Calculations on Cu2GaBS4 (I-4, #82) with r2SCAN+rVV10 yield a V/N of 16.1 A^3/atom.
With r2SCAN+D4, we obtain for HgC4H10S2 (C2/c, #15) a V/N of 10.7 A^3/atom. In the lab, it shows a volume of 11.49 Å³/atom (294 K, diffraction).